DFT results

rhombohedral BiK3F6 (No. 146) / r²SCAN / atomic volume: 19.7 Å³/atom
HfTaCoNi (Amm2) / PBEsol / atomic volume: 14.7 Å³/atom
orthorhombic SnGe (No. 44) / r²SCAN / atomic volume: 28.8 Å³/atom
cubic CoFeTaSi (No. 216) / PET-OMat-S (machine-learned potential) / atomic volume: 12.6 Å³/atom
tetragonal Ag5Pt (No. 123) / mBEEF / atomic volume: 16.8 Å³/atom
monoclinic CdCu2SiSTe3 (No. 8) / r²SCAN / atomic volume: 25.5 Å³/atom
Sc2P (P4/nmm) / vdW-DF-cx / atomic volume: 18.2 Å³/atom
tetragonal AgBiS2 (silver bismuth sulfide) (No. 115) / CAM-B3LYP / atomic volume: 28.9 Å³/atom; vs expt.: AgBiS2 (P-3m1): volume = 22.79 Å³/atom (diffraction)